First-principles data

In the lab, N2 (Pa-3) shows an optical gap of 8.5 eV (film, 6 K, VUV absorption). Calculations on orthorhombic N in Immm (at a pressure of 6 GPa) with MS0 yield a calculated Eg^dir of 7.823 eV.
With OFR2, we obtain for VSnSe3Te in Cm a total magnetic moment per atom of 0.2 μB/atom.
With OFR2, we obtain for orthorhombic Cu3Al in Pmmn a density of states within about 0.2 eV of the Fermi energy of 0.318 states/eV per atom.
With HSE12+SOC, we obtain for trigonal ordered Ta0.5Nb1.5CN in P3m1 a calculated band-gap energy of 0.0 eV.
With PBEsol, we obtain for rhombohedral Ba2BiTaO6 (at a pressure of 3 GPa) a ΔV/V0 of -2.119 %.
Calculations on orthorhombic In2GaAs3 in Immm with PBEsol yield a formation energy from the elements of 0.0 eV/atom.
Calculations on cubic Sr6TaSe8 in Fm-3m with r2SCAN yield a formation energy from the elements of -2.0 eV/atom.
With DD-r2SCANH+SOC, we obtain for monoclinic C4H4I2CdN2 in C2/c a calculated Eg^dir of 3.841 eV.
With r2SCAN, we obtain for tetragonal Ba2AlO3Br in P4/nmm an effective mass of electrons of 0.69 m_0.
Calculations on ScPtCo2 in P4/mmm (spins parallel) with WC yield a total magnetic moment per atom of 0.6 μB/atom.
With r2SCAN, we obtain for BiIn2FeO6 in R3 (remark: not the ground state) a total magnetic moment per atom of 0.5 μB/atom.
With HSE06+D3, we obtain for orthorhombic C2HCl5 in Pnma (at a pressure of 2 GPa) a distance from carbon to the furthest atom in its first coordination sphere of 1.539 angstrom and a ΔV/V0 of -16.44 %.